Simulation summary

PBE+D3(BJ) gives ZrGeTe4 [No. 36] a cell length a of 3.973 Å, a b of 15.66 Å, a c-axis lattice parameter of 10.93 Å, a calculated density of 6.588 g cm⁻³, an average nearest-neighbor distance ⟨dNN⟩ of 2.744 Å and an average layer-to-layer distance of 7.829 Å. Experimentally, ZrGeTe4 (Cmc21) has a = 3.986, b = 15.95, c = 11.021 Å (orthorhombic layered, single crystal XRD, on the paper's own axes).